Computed values

Task: estimate the DFT-PBE result for burnt lime (CaO).
Answer: volume per atom 14 Å^3/atom
Measurements on CaO (Fm-3m) find a volume of 13.94 Å³/atom (298 K, diffraction).

Q: What does PBE+D3 give for hexagonal trilithium phosphide ((11$\bar{2}$0) biaxial strain, ε = +1.5%)?
A: The volume per atom is 15 Å^3/atom.
When unstrained Li3P (P63/mmc) is measured, the volume is 14.63 Å³/atom (167 K, diffraction).

Q: What does PET-MAD-S 1.6 (machine-learned potential) give for AlBN2 in P-4m2?
A: The volume per atom is 8 Å^3/atom.

Task: estimate the vdW-DF-cx result for hexagonal La2O3 in P-3m1 (at 2 GPa).
Answer: volume per atom 16 Å^3/atom
In experiments on La2O3 (Ia-3) at ambient pressure, the volume is 18.62 Å³/atom (diffraction).

Task: estimate the PET-OMat-S (machine-learned potential) result for Li$_{2}$CAs$_{2}$ in I4/mmm, tetragonal.
Answer: volume per atom 27 Å^3/atom

Q: What does PET-OMat-S (machine-learned potential) give for AlBNAs in R3m, rhombohedral ((0001) biaxial strain, ε = -1%)?
A: The volume per atom is 12 Å^3/atom.

Task: estimate the r2SCAN+SOC result for CaMg$_{2}$ in P6/mmm, hexagonal.
Answer: volume per atom 29 Å^3/atom
Experimentally, CaMg2 (P63/mmc) has a volume of 28.74 Å³/atom (293 K, diffraction).

Q: What does DFT-PBEsol give for TlYSe2 in R-3m?
A: The volume per atom is 28 Å^3/atom.

Q: What does DFT-PBEsol give for cubic SrF2 in Fm-3m (+0.75% biaxial strain in the (110) plane)?
A: The volume per atom is 16 Å^3/atom.
As measured, unstrained SrF2 (Fm-3m) has a volume of 16.26 Å³/atom (diffraction).

Q: What does DFT-PBE give for NaNCO in R3m, rhombohedral?
A: The volume per atom is 15 Å^3/atom.
Experimentally, it has a volume of 13.93 Å³/atom (diffraction).

Q: What does GFN1-xTB (tight binding) give for alpha-elemental tin (ε_[110] = -1.6%, uniaxial)?
A: The volume per atom is 34 Å^3/atom.
Measurements on unstrained Sn (Fd-3m) find a volume of 34.19 Å³/atom (diffraction).

Task: estimate the PBE+D3 result for In$_{2}$GaP$_{3}$ in I$\bar{4}$m2, tetragonal.
Answer: volume per atom 24 Å^3/atom

Task: estimate the DFT (LDA) result for 2H-ScCuO$_{2}$ in P6$_{3}$/mmc, hexagonal.
Answer: volume per atom 12 Å^3/atom
In the lab, it shows a volume of 12.74 Å³/atom (290 K, diffraction).

Task: estimate the DFT-PBEsol result for Ni2AgSn in Fm-3m.
Answer: volume per atom 14 Å^3/atom

Q: What does DFT-r2SCAN give for TiHfCN in P4/mmm, tetragonal?
A: The volume per atom is 11 Å^3/atom.

Task: estimate the DFT-r2SCAN result for B1 tantalum(IV) carbide.
Answer: volume per atom 11 Å^3/atom
In the lab, it shows a volume of 11.04 Å³/atom (diffraction).